When B2 ScRu (at a pressure of 6 GPa) is calculated with GGA-PBE, the cell volume per atom is 15.9 Å3/atom. As measured, ScRu (Pm-3m) at ambient pressure has a volume of 16.43 Å³/atom (diffraction).
When Li2NbTaO6 (R3) is calculated with MACE-MPA-0+D3(BJ) (machine-learned potential), the cell volume per atom is 11.2 Å3/atom.
We ran GGA-PBEsol on In5GaBi6 (P-4m2) (+1.5% equibiaxial strain in (100)) and found that its lattice parameter c is 14.68 Å, its ρ_calc is 9.084 g/cc, its nearest-neighbor distance averaged over all atoms is 3.070 Å, its smallest first-neighbour distance of gallium is 3.019 Å, its maximum first-shell Ga–neighbour separation r_max is 3.058 Å and its strain perpendicular to the (100) plane is -1.499 %.
We ran HSE06@PBE on MgZnS2 (Cm) (+2.4% biaxial strain in the (001) plane) and found that its theoretical bandgap energy is 3.64 eV.